Cu2AlInO4 (space group P2/m) was studied in HSE06 hybrid DFT, where its lattice constant a equals 5.399 Å, its lattice constant b equals 3.072 Å, its lattice constant c equals 5.982 Å, its density equals 5.859 g/cm³, its mean distance to the nearest neighbour equals 1.890 Å and its mean distance from In to its 6 nearest neighbours equals 2.149 Å.
Within r2SCAN meta-GGA, vanadium replacing Mn in TiNbMnRu (space group P4mm) (on 1 of 8 sublattice sites) is found to have a lattice constant a of 3.066 Å, a lattice constant c of 6.144 Å, a mean distance from the doped site to its 8 nearest neighbours of 2.640 Å and a change in volume per atom of 0.554 %.
The S_{O} defect (site 1 of 2) in MgY2HfO6 (space group R3) (on 1 of 24 sublattice sites) was studied in HSE06 hybrid DFT, where its lattice constant a equals 5.578 Å, its lattice constant c equals 14.59 Å, its mean distance from the doped site to its 4 nearest neighbours equals 2.506 Å and its change in volume per atom equals 3.267 %.
As measured, RhTe6Br3 (R-3c) has a = 14.619 Å (single crystal, 293 K, single-crystal X-ray diffraction). Within r²SCAN+D3(BJ), RhTe6Br3 (space group R-3c) is found to have a lattice constant a of 14.78 Å and a lattice constant c of 9.817 Å.
Within HSE06 hybrid DFT, Ge substituting for B (site 1 of 2) in YAB (YAl3B4O12) (space group R32) (1 in 8) is found to have a lattice constant a of 9.405 Å, a lattice constant c of 7.225 Å, a mean distance from the doped site to its 3 nearest neighbours of 1.733 Å and a change in volume per atom of 2.760 %.
Within r2SCAN meta-GGA, the Zn_{In} defect in InGa2AlP4 (space group Pm) (on 1 of 4 sublattice sites) is found to have a lattice constant a of 6.799 Å, a lattice constant b of 3.898 Å, a lattice constant c of 6.815 Å, a mean distance from the doped site to its 4 nearest neighbours of 2.347 Å and a change in volume per atom of -1.782 %.
PtNi3Si4 (space group P21/m) was studied in r2SCAN meta-GGA, where its lattice constant a equals 5.240 Å, its lattice constant b equals 3.401 Å, its lattice constant c equals 11.42 Å, its density equals 7.891 g/cm³, its mean distance to the nearest neighbour equals 2.300 Å and its β of the conventional cell equals 90.23 °.
Within r2SCAN meta-GGA, the Sn_{In} defect (next to 4 Ag and 6 Au) in Au3Ag2In3 (space group C2/m) (on 1 of 9 sublattice sites) is found to have a lattice constant a of 9.284 Å, a lattice constant b of 3.718 Å, a lattice constant c of 9.443 Å, a mean distance from the doped site to its 10 nearest neighbours of 2.979 Å and a change in volume per atom of 0.639 %.
The Bi_{As} defect (9-fold site) in HfCo6As4 (space group P-6m2) (on 1 of 12 sublattice sites) was studied in GGA-PBEsol, where its lattice constant a equals 6.787 Å, its lattice constant c equals 3.543 Å, its mean distance from the doped site to its 9 nearest neighbours equals 2.534 Å and its change in volume per atom equals 2.979 %.
Within r2SCAN meta-GGA, the N_{O} defect in K2NbRuO6 (space group Fm-3m) (on 1 of 24 sublattice sites) is found to have a lattice constant a of 7.881 Å, a mean distance from the doped site to its 2 nearest neighbours of 1.964 Å and a change in volume per atom of 0.760 %.
The Li_{Ge} defect in D019 Fe3Ge (on 1 of 6 sublattice sites) was studied in r2SCAN meta-GGA, where its lattice constant a equals 5.175 Å, its lattice constant c equals 4.213 Å, its mean distance from the doped site to its 12 nearest neighbours equals 2.586 Å and its change in volume per atom equals -0.215 %.
The Zn_{Al} defect (site 2 of 2) in In4Al2P3As3 (space group R3) (on 1 of 4 sublattice sites) was studied in r2SCAN meta-GGA, where its lattice constant a equals 7.103 Å, its lattice constant c equals 20.58 Å, its mean distance from the doped site to its 4 nearest neighbours equals 2.438 Å and its change in volume per atom equals -0.433 %.
As measured, V2O5 (Pmmn) has a = 3.564, b = 11.512, c = 4.368 Å (292 K, diffraction, on the paper's own axes). Within r2SCAN meta-GGA, α-V2O5 (space group Pmmn) is found to have a lattice constant a of 3.549 Å and a lattice constant b of 11.59 Å.
Within r2SCAN meta-GGA, Mg2Sc2Au3Zn (space group P-4m2) is found to have a lattice constant a of 4.676 Å and a lattice constant c of 6.640 Å.
The Cu_{Ag} defect in AgHg2GaS4 (space group I-42m) (on 1 of 4 sublattice sites) was studied in r2SCAN meta-GGA, where its lattice constant a equals 5.764 Å, its lattice constant c equals 11.25 Å, its mean distance from the doped site to its 4 nearest neighbours equals 2.370 Å and its change in volume per atom equals -1.743 %.
CrFeCo2 (space group I-4m2) was studied in GGA-PBEsol (remark: doubtful), where its lattice constant a equals 3.462 Å, its lattice constant c equals 6.994 Å, its density equals 8.943 g/cm³, its mean distance to the nearest neighbour equals 2.448 Å and its shortest distance between two atoms equals 2.448 Å.
Within r2SCAN meta-GGA, the Ba_{Mg} defect (12-fold site) in MgB7 (space group Imma) (on 1 of 4 sublattice sites) is found to have a lattice constant a of 6.119 Å, a lattice constant b of 11.26 Å, a lattice constant c of 8.189 Å, a mean distance from the doped site to its 12 nearest neighbours of 2.589 Å and a change in volume per atom of 12.04 %.
The Ta_{Nb} defect (site 1 of 2) in Nb3CN2 (space group R32) (on 1 of 24 sublattice sites) was studied in r2SCAN meta-GGA, where its lattice constant a equals 5.219 Å, its lattice constant c equals 16.49 Å, its mean distance from the doped site to its 6 nearest neighbours equals 2.204 Å and its change in volume per atom equals -0.029 %.
Within r2SCAN meta-GGA, TiPt3 (space group I4/mmm) is found to have a lattice constant a of 3.899 Å, a lattice constant c of 7.953 Å, a density of 17.39 g/cm³, a mean distance to the nearest neighbour of 2.757 Å and a shortest distance between two atoms of 2.757 Å.
O substituting for N (site 3 of 5) in Nb5V3C3N5 (space group P3m1) (5% O) was studied in r2SCAN meta-GGA, where its lattice constant a equals 2.921 Å, its lattice constant c equals 22.25 Å, its mean distance from the doped site to its 6 nearest neighbours equals 2.211 Å and its change in volume per atom equals 0.061 %.
Within r2SCAN meta-GGA, PdAu2 (space group R-3m) is found to have a lattice constant a of 2.873 Å, a lattice constant c of 41.90 Å, a density of 16.64 g/cm³, a mean distance to the nearest neighbour of 2.820 Å and a shortest distance between two atoms of 2.814 Å.
Within r2SCAN meta-GGA, the Ga_{Zn} defect (site 4 of 4) in Cd3Zn4Te7 (space group R3m) (8.33% Ga-doped) is found to have a lattice constant a of 4.469 Å, a lattice constant c of 76.88 Å and a change in volume per atom of 0.932 %.
ScHf4N4 (space group I4/m) was studied in r2SCAN meta-GGA, where its lattice constant a equals 7.185 Å, its lattice constant c equals 4.496 Å, its density equals 11.66 g/cm³, its mean distance to the nearest neighbour equals 2.185 Å and its shortest distance between two atoms equals 2.172 Å.
Within r2SCAN meta-GGA, ScZr3Pd12 (space group P4/mmm) is found to have a lattice constant a of 3.990 Å and a lattice constant c of 15.97 Å.